## BaLuPt in P4/nmm
r²SCAN results
net magnetic moment μ: 0.00 μB/atom

## AcNiGe in P4/nmm
r2SCAN+rVV10 results
atomic volume: 22.3 Å³ per atom

## Cs<sub>2</sub>KHF<sub>2</sub> in I4/mmm
r2SCAN+rVV10 results
net magnetic moment μ: 0.00 μB/atom

## RbLaSe<sub>2</sub> in R-3m, As atom occupying a Se lattice site
the study of a defect (r2SCAN+rVV10, against HSE06's band edges, with one trapped carrier's self-interaction removed) results
defect formation energy E<sub>f</sub> (E<sub>F</sub> at midgap, most favorable chemical potentials): 0.99 eV
peak emission energy E<sub>em</sub>: 1.08 eV
classical capture barrier: 0.64 eV

## SrLaAl4 in Immm
r²SCAN results
ΔE<sub>f</sub>: -0.38 eV atom⁻¹

## Y<sub>5</sub>Ni<sub>2</sub>Pb in I4/mcm, species: O2
r²SCAN results
energy released on O<sub>2</sub> uptake: 12.76 eV per molecule
gravimetric O<sub>2</sub> uptake in the first step: 4.2 %

## CuGaSe<sub>2</sub> containing 10^20.7 Zn atoms/cm³, grown at 950 °C, anion richness 1 (0 = anion-poor, 1 = anion-rich) and copper share 1
HSE (33% exact exchange) defect energies with mass action results
log10 of the hole concentration in cm⁻³: 20.00
base-10 logarithm of the compensating charge per cubic centimeter: 20.31
chemical-potential supersaturation: -0.0404 eV

## CuGaO<sub>2</sub> containing 10^15 Zn atoms/cm³, grown at 900 °C, anion richness 0.9 (0 = anion-poor, 1 = anion-rich) and copper share 1
VASP (PBEsol with hybrid band edges) results
base-10 logarithm of the compensating charge per cubic centimeter: 19.39

## LaZrTaO<sub>6</sub> in P312
PBE+D3 results
ΔE<sub>f</sub>: -3.29 eV atom⁻¹

## LaCoGe<sub>3</sub> in I4mm
r²SCAN results
net magnetic moment μ: 0.00 μB/atom

## NdIrGe<sub>2</sub>(001) in Immm
r²SCAN results
remark: on (001), nearest to Ge and Nd
r2SCAN dissociative adsorption energy of CH<sub>4</sub> (adjacent fragments): 0.20 eV

## Pd2ZnH2 in I4/mmm, (103) surface
GGA-PBE results
surface energy per unit area: 0.74 J/m^2

## a hole in MgO at strains of +2% and +2%
Our DFT code (PBEsol with a tuned U) results
self-trapping energy: 0.434 eV
hopping barrier: 0.425 eV
optical trap depth: 2.08 eV

## ZrTi2Ga in Amm2
r²SCAN results
atomic volume: 18.2 Å³ per atom

## α-GeSe
HSE06 results
calculated minimum direct band gap: 0.98 eV
observed: smallest direct gap 1.15 eV (single crystal, room-temperature absorption)

## CaIn<sub>2</sub>S<sub>4</sub> in P-3m1
HSE06 results
calculated band gap E<sub>g</sub>: 1.58 eV
observed: CaIn2S4 (Fd-3m): optical gap 2.03 eV (powder, direct, hydrothermal microspheres, UV-Vis DRS Tauc plot)